DFT results

With HSE06 hybrid DFT, we obtain for W3B4 in Immm a calculated band gap of 0.00 eV.
In the lab, NbAu2 (P6/mmm) shows a volume of 16.89 Å³/atom (diffraction). With DFT (PBEsol), we obtain for NbAu2 in P6/mmm a volume of 16.8 Å³ per atom.